Computed values

1. Ti4C3O (Cmmm), neutral O vacancy, 32-atom cell: r²SCAN+D3(BJ) density of states within about 0.4 eV of the Fermi level 0.296 states/eV per atom
2. cubic Mg4Rh7As6 (No. 229): r2SCAN lattice constant a 8.085 Å [expt.: a = 8.066 Å (diffraction)]
3. tetragonal FeCo2Ga (No. 123), neutral iron-on-cobalt antisite (Fe_Co), simulation box of 32 atoms: PBEsol mean outward shift of the defect site's first shell of neighbours -0.005 Å, largest shift of a host atom 0.014 Å
4. Hf2FePtSb2 (I-42d), (110) surface, 6.6 Å film: vdW-DF-cx net magnetic moment 0.09 μB per atom
5. orthorhombic SrCuCo2F8 (No. 65), (010) face, film thickness 10.8 Å: PBEsol+U electron affinity 5.76 eV
6. Ti2GaC MAX phase (P63/mmc), Ta substituting for Ti, 1 in 16: PBEsol density of states within about 0.4 eV of the Fermi level 0.369 states/eV per atom
7. Na2CdBr4 (Cmmm), Rb substituting for Na, 1 in 8: r²SCAN+rVV10 substitution energy 0.05 eV
8. Mg4Ga2N (I41/amd), (110) surface, 7.5 Å film: r2SCAN calculated band gap 0.00 eV
9. rhombohedral Ag3Cu4 (No. 146), lithium-for-copper substitution (Li_Cu) (site 1 of 2), 6.25% Li-doped: r2SCAN density of states within about 0.4 eV of the Fermi level 0.273 states/eV per atom
10. Ti2RuNiSb2 (I-42d), (110) surface, 10.6 Å film: HSE06 ionization potential 4.49 eV
11. trigonal TlHgInCl6 (No. 149), neutral interstitial hydrogen (H_i), 27-atom cell, chemical potentials of the pure elements: AM05 (remark: doubtful: it includes the strain energy of another functional's geometry) formation energy 1.70 eV
12. rhombohedral LiCrCoIO6 (No. 146): r2SCAN largest spin moment on one atom 2.750 μB